SrTl in Pm-3m, no. 221 by DFT-PBE (remark: doubtful) => volume per atom 34.9 Å³/atom; vs experiment: volume = 32.92 Å³/atom (diffraction)
Mg4O8SiSn in F-43m, no. 216 by PBE+D3(BJ) (remark: doubtful: it includes the strain energy of another functional's geometry) => formation energy -2.46 eV/atom
Fe3MnPd2Pt2 in Pmmm, no. 47, under uniaxial strain of +2.4% in the [100] direction, other dimensions fixed by DFT-PBEsol => average nearest-neighbour interatomic distance 2.643 Å, shortest center-to-vertex distance in the Mn coordination polyhedron 2.611 Å, longest center-to-vertex distance in the Mn coordination polyhedron 2.692 Å
K2NiF4-type barium orthoplumbate, applied [001]–[110] shear of +1.8% by DFT-PBE => average nearest-neighbour interatomic distance 2.290 Å
lithium iron nitride in Ibam, no. 72, [010] axis strained uniaxially by -1.2% by DFT-PBEsol => a-axis lattice constant 4.757 Å, length of lattice vector b 9.286 Å, c-axis lattice parameter 4.617 Å, mass per unit volume 3.409 g cm⁻³, average nearest-neighbour interatomic distance 1.970 Å, shortest center-to-vertex distance in the N coordination polyhedron 1.885 Å; vs experiment: Li3FeN2 (Ibam): a = 4.872, b = 9.677, c = 4.792 Å (powder, X-ray diffraction, on the paper's own axes)
Ba2NbO6Zr in Fm-3m, no. 225 by DFT-PBE => Poisson's ratio (Hill) 0.270, polycrystalline longitudinal sound velocity 6.582 km/s, transverse wave speed cT in a polycrystalline solid 3.696 km/s, Debye temperature from elastic wave velocities 501.9 K
GeBi2Te4, sheet, -1% uniaxial strain along a shortest lattice vector by PW91 => E_vac − E_VBM 5.13 eV
Ge3Pd3TaTi2 in Amm2, no. 38 by DFT-r2SCAN => N(E) within ~0.2 eV of EF 0.447 states/eV per atom
NiPd in P-6m2, no. 187 by DFT (LDA) => N(E) within ~0.2 eV of EF 2.055 states/eV per atom, average Fermi velocity 1.932 10⁵ m/s, spin polarization near EF -80.92 %, largest single-site spin moment (m_max) 0.821 Bohr magnetons
LiO3Zn2 in C2/c, no. 15 by r2SCAN+D3(BJ) (remark: doubtful) => N(E) within ~0.4 eV of EF 0.574 states/eV per atom
barium metasilicate in Amm2, no. 38, under biaxial strain of -1% in the (001) plane by DFT-PBEsol (remark: doubtful) => E(ε) − E(0) 2.330 meV/atom
Au2Cu2In3Sn in Pmm2, no. 25, under biaxial strain of -2% in the (010) plane by DFT-r2SCAN => longest center-to-vertex distance in the Cu coordination polyhedron 2.975 Å, out-of-plane strain ε⊥ for the (010) orientation 2.923 %
SeTeZn2 in R3m, no. 160 by HSE06@PBE => calculated lowest direct bandgap 1.355 eV; vs experiment: ZnSe0.5Te0.5 (alloy, F-43m): band gap = 2.12 eV
rock-salt GeSe in Fm-3m by r2SCAN+rVV10 => polycrystalline longitudinal sound velocity 4.780 km/s, transverse wave speed cT in a polycrystalline solid 2.922 km/s, Debye temperature from elastic wave velocities 343.2 K
AlGaN2 in Pm, no. 6, under biaxial strain of +1.2% in the (010) plane by DFT-PBEsol => E(ε) − E(0) 3.754 meV/atom, average in-plane stress (σxx + σyy)/2 (tensile > 0) 4.692 GPa
GeO8Si2Ti in P3m1, no. 156, pressurized to 10 GPa by HSEsol => calculated electronic band gap 6.36 eV
InGaAlAs3 in P3m1 by rSCAN => direction-averaged hole mass mh (harmonic mean) 0.142 m0
Sc2AlGa3P6 in Cm, at 1.5 GPa by PET-MAD-S 1.6 (machine-learned potential) => volume per atom 18.1 Å³/atom
Al5GaN6 in P4/mmm, no. 123, in the unit cell of Al5InN6 by HSE06@PBE => calculated lowest direct bandgap 3.742 eV
LiCaAlF6 in P-31c, -0.75% biaxial strain in the (0001) plane by DFT-PBEsol => E(ε) − E(0) 0.726 meV/atom, average in-plane stress (σxx + σyy)/2 (tensile > 0) -0.859 GPa
manganese selenide in Fm-3m, no. 225 by DFT-r2SCAN (remark: not the ground state; doubtful: so small a gap may close between the k-points) => calculated electronic band gap 0.02 eV; vs experiment: band gap = 2.5 eV (NaCl type)
Pb3Se2Te in P-3m1, no. 164, under biaxial strain of +0.75% in the (0001) plane by MACE-MPA-0 (machine-learned potential) => volume per atom 32.1 Å³/atom
MoReS4 in P-6m2, no. 187, pressurized to 2 GPa by DFT (LDA) => N(E) within ~0.2 eV of EF 0.508 states/eV per atom
Al6NbTi in Cmmm, no. 65, [100] axis strained uniaxially by -0.5% by DFT-PBE => longest center-to-vertex distance in the Nb coordination polyhedron 2.894 Å, mean lateral strain ε_lat 0.057 %
CuAu-I AlAs2Ga by DFT-PBE (remark: doubtful) => ε(0) 14.2
Al3GaIn3P7 in R3m, no. 160 by PBE+D3 => direction-averaged hole mass mh (harmonic mean) 0.295 m0
CN2Nb2Ta in Immm, no. 71, [010] axis strained uniaxially by +1.5% by DFT-PBEsol => a-axis lattice constant 3.111 Å, length of lattice vector b 4.464 Å, c-axis lattice parameter 9.331 Å, mass per unit volume 10.43 g cm⁻³, average nearest-neighbour interatomic distance 2.175 Å, shortest center-to-vertex distance in the C coordination polyhedron 2.164 Å
HfSi8Ti2Zr in Amm2, no. 38, under biaxial strain of -2% in the (001) plane by DFT-PBE => N(E) within ~0.4 eV of EF 0.260 states/eV per atom
C2MgY2 in P-6m2, no. 187, in the unit cell of MgSc2C2 by DFT-r2SCAN => average nearest-neighbour interatomic distance 2.196 Å, mean Y-site bond distance (CN = 5) 2.398 Å
LaRh3Si2 in P6/mmm, no. 191 by vdW-DF (remark: without LO-TO splitting) => maximum zone-center phonon frequency (no LO-TO splitting) 366 cm^-1
LaLu2O6Sb in R32, no. 155 by SevenNet-0 (machine-learned potential) => volume per atom 14.7 Å³/atom
NbP3Ta2 in P-62c, no. 190 by PET-OMat-S (machine-learned potential) => G_VRH 37.81 GPa, polycrystalline Young's modulus (Hill) 105.0 GPa, elastic constant C11 182.1 GPa, elastic constant C12 153.6 GPa, elastic constant C13 117.0 GPa, elastic constant C33 276.0 GPa